Simulation summary

| Formula | Space group | Case | Functional | Remark | Highest-frequency Γ mode without LO–TO splitting [cm⁻¹] | expt. |
|---|---|---|---|---|---|---|
| NbNi5 | F-43m | at 6 GPa | HSE06 | without LO-TO splitting | 472 | - |
| Y2C electride | R-3m | +0.8% biaxial strain in the (0001) plane | HSE06 | without LO-TO splitting | 392 | - |
| Sr4NiAu | P4/mmm | - | r2SCAN | without LO-TO splitting | 133 | - |
| TaNb5As2P4 | Imm2 | -3% biaxial strain in the (001) plane | PBEsol | without LO-TO splitting | 403 | - |
| Sn3S2Se4 | P3m1 | +0.5% uniaxial strain along [0001] | SevenNet-l3i5+D3(BJ) (machine-learned potential) | without LO-TO splitting | 298 | - |
| MgTaNi2 | Fm-3m | - | BEEF-vdW | without LO-TO splitting | 318 | - |
| CsIBr2 (cesium dibromoiodate(I)) | R-3m | - | PBEsol | without LO-TO splitting | 170 | - |
| ZnTe | P63mc | at 1 GPa | HSE06 | without LO-TO splitting | 205 | ZnTe (zinc blende, F-43m) at ambient pressure: highest zone-centre phonon = 177 cm⁻¹ (single crystal, 300 K, off-resonance Raman) |
| Cu3InSb | P-6m2 | - | PBEsol | without LO-TO splitting | 214 | - |
| Y2OS2 | Cmc21 | - | MACE-MPA-0+D3(BJ) (machine-learned potential) | without LO-TO splitting | 411 | - |
| LaInTe2 | Amm2 | - | PET-OMAD-S (machine-learned potential) | without LO-TO splitting | 146 | - |
| CaIn2PbBr6 | R3 | -1.5% uniaxial strain along [0001] | PBEsol | without LO-TO splitting | 181 | - |
| Hf2PdAu | Fm-3m | - | HSE06 | without LO-TO splitting | 121 | - |
| In3Al2N4As | R3m | -3% biaxial strain in the (10-10) plane | PBEsol | without LO-TO splitting | 753 | - |
| Ga2SeSTe | Cc | - | SevenNet-l3i5 (machine-learned potential) | without LO-TO splitting | 325 | - |
| AgGa3As2Se2 | P-4m2 | +1.2% biaxial strain in the (110) plane | r2SCAN | without LO-TO splitting | 276 | - |